First-principles data

compound	space group	case	method	remark	result	experiment
MgPtPdGa	Pmmm	-	PBEsol+DMFT	-	largest lasting magnetic moment of any d shell in the paramagnetic regime 0.023 Bohr magnetons; largest instantaneous d-shell magnetic moment 0.648 Bohr magnetons; quasi-particle mass in units of the bare band mass 1.008	-
Ni3Sn	I4/mmm	-3% biaxial strain parallel to (110)	r2SCAN	-	volume per atom 12 Å3/atom	unstrained Ni3Sn (Fm-3m): volume = 13.37 Å³/atom (diffraction)
Zr2SSeTe2	P3m1	ε_[11-20] = +1%, uniaxial	rVV10	-	volume per atom 28 Å3/atom	-
Ag2CuAsS4	I-4	-	LDA	-	computed band-gap energy 0.2 eV	-
Sn2Cd3SSe4	R3m	using the Sn2Ge3SSe4 cell parameters	HISS	doubtful: it relaxed to a cell whose proportions differ from the given one's by over 8%	computed band-gap energy 0.9 eV	-
Mn4Pd4Ge	I4/mmm	-	PBEsol	not the ground state	formation energy from the elements -0.1 eV/atom	-
BaHfSe3	P-1	-	HSE06	-	computed minimum direct band gap 0.914 eV	-
B2PSb	P-4m2	+3.38% shear strain between [110] and [001]	GW (G0W0@PBE)	-	computed band-gap energy 1.0 eV	-